ordered Mg₀.₅Cd₀.₅O (Pmmn)
functional: r²SCANh
calculated widest gap near the Fermi level: 2.494 eV
calculated gap between filled and empty levels: 2.494 eV

alpha-tungstic oxide (P4/ncc)
functional: HSE06
calculated widest gap near the Fermi level: 2.050 eV
calculated gap between filled and empty levels: 2.050 eV
experimental value: WO3 (phase not stated): band gap 2.7 eV (indirect, approximate)

HgTe (P3221), Ca substituting for Hg, 8.33% Ca
functional: HSE12
calculated widest gap near the Fermi level: 1.429 eV
calculated gap between filled and empty levels: 1.429 eV
experimental value: undoped HgTe (F-43m): band gap 0.0 eV (300 K)

Be₃Sr₃LiB₃O₉F₄ (R3m), S on the F site (SF) (3-fold site), 1 in 8
functional: r²SCAN
calculated widest gap near the Fermi level: 4.176 eV
calculated gap between filled and empty levels: 0.000 eV

HgCd₂AsI₃ (Pm), Au on the Cd site (AuCd) (site 2 of 2), 1 in 8
functional: r²SCAN
calculated widest gap near the Fermi level: 0.943 eV
calculated gap between filled and empty levels: 0.000 eV

LaScO3 (P21/m), neutral Sc-on-La antisite, 30-atom cell
functional: vdW-DF-cx
calculated widest gap near the Fermi level: 3.794 eV
calculated gap between filled and empty levels: 3.794 eV
experimental value: undoped LaScO3 (Pnma): band gap 6.0 eV (onset of optical conductivity)

wurtzite AlN (P63mc), Cl substituting for N, 1 in 36
functional: HSE06
calculated widest gap near the Fermi level: 5.087 eV
experimental value: undoped AlN (2H, P63mc): band gap 6.2 eV (300 K)

Pb2AlTaO6 (R-3), neutral O vacancy, 40-atom cell
functional: HSE06
remark: doubtful
calculated widest gap near the Fermi level: 1.619 eV

AlSBr (C2/m), neutral vacant S site (VS), 36-atom cell
functional: rVV10
calculated widest gap near the Fermi level: 2.289 eV
calculated gap between filled and empty levels: 2.289 eV

BiHgNaF₆ (P3), neutral F interstitial (Fᵢ), 27-atom cell
functional: M05
calculated widest gap near the Fermi level: 3.192 eV
calculated gap between filled and empty levels: 3.192 eV
net spin moment of the cell: 1 μB
largest spin moment on one atom: 0.724 μB

CdKCO₃F (P6̄c2), neutral vacant Cd site (VCd), 42-atom cell
functional: r²SCAN+rVV10
remark: doubtful: the moment doesn't fit the electron count, so bands are partly filled on this k-mesh
calculated widest gap near the Fermi level: 3.578 eV
calculated gap between filled and empty levels: 0.000 eV
experimental value: undoped CdKCO3F (P-6m2): optical gap 5.11 eV (powder, diffuse reflectance)

PdCs₂I₂Cl₄ (I4/mmm), Rb on the Cs site (RbCs), 1 in 8
functional: DSH
calculated widest gap near the Fermi level: 1.827 eV
calculated gap between filled and empty levels: 1.827 eV

LiAlSe2 (Pna21), neutral Al vacancy, 32-atom cell
functional: HSE06
calculated widest gap near the Fermi level: 1.413 eV
calculated gap between filled and empty levels: 0.993 eV
net spin moment of the cell: 1 μB
largest spin moment on one atom: 0.289 μB
experimental value: undoped LiAlSe2 (Pna21): band gap 3.6 eV (powder, optical band gap)

In₃NP₂ (Cm), As on the N site (AsN) (site 2 of 2), 1 in 6
functional: HISS
calculated widest gap near the Fermi level: 0.711 eV
calculated gap between filled and empty levels: 0.711 eV

Ga₂In₂S₃Se₃ (R3), neutral antisite S on the Se sublattice (SSe), 40-atom cell
functional: r²SCAN0
calculated widest gap near the Fermi level: 1.450 eV
calculated gap between filled and empty levels: 1.450 eV

orthorhombic MgGeN2 (Pna21)
functional: LDA
calculated widest gap near the Fermi level: 2.862 eV
calculated gap between filled and empty levels: 2.862 eV
experimental value: MgGeN2 (Pna21): band gap 4.28 eV (film, optical transmittance)